First-principles data

Measurements on Ta2PdS6 (C2/m) find a band gap of 0.82 eV (nanostructure, 3 layers). HSE06+D3(BJ) gives Ta2PdS6 (C2/m, #12) (under biaxial strain of +3% in the (100) plane, other dimensions fixed) a calculated energy band gap of 0.59 eV.
PBEsol gives Mg2Cd3S4Se (I-4m2) (on the lattice of Mg2Zn3S4Se) a calculated direct gap E_g,dir of 1.977 eV.
rev-vdW-DF2 predicts that sodium hydrogen selenide (NaHSe) (Ama2, #40) (remark: doubtful) has a reciprocal of the direction-averaged inverse hole effective mass of 1.009 m_e.
DD-RSH-CAM predicts that In2HfCl6 (P-3m1, #164) has a calculated direct gap E_g,dir of 4.874 eV.
rev-vdW-DF2 gives dicyanogen (C2N2) (Pbca, #61) (under biaxial strain of -1% in the (001) plane) a calculated direct gap E_g,dir of 4.514 eV.
AK13 predicts that CsKInBi (R3m, #160) (under 2 GPa pressure) has a CBM effective mass of 0.53 m_e.
GW (G0W0 from HSE06) gives NaLiMoO4 (I-4) a calculated direct gap E_g,dir of 8.178 eV.
r2SCAN gives WNi2 (Cmcm, #63) (under biaxial strain of +1% in the (001) plane) a volume of 12.3 Å3/atom.
PET-MAD-S 1.6 (machine-learned potential) gives KYIn2Cl6 (R3, #146) (R3 configuration, 70% heteroatomic pairs) (remark: doubtful: it relaxed to a cell whose proportions differ from the given one's by over 8%) a total energy with respect to the R3 configuration with 100% unlike-atom pairs of -0.834 meV/atom.
MACE-MPA-0 (machine-learned potential) gives H4SnNI3 (R3) a volume of 28.4 Å3/atom.
PBEsol predicts that Ti4Ru3Cu (Fmmm, #69) has a N(E) within ~0.4 eV of E_F of 0.613 states/eV per atom and a total-energy difference E − E(ordered Pmmm) of 6.370 meV/atom.
PBEsol gives Cd4HgZnSe6 (P3m1, #156) (remark: doubtful: the gap is so narrow that the bands may be inverted) a reciprocal of the direction-averaged inverse hole effective mass of 0.111 m_e.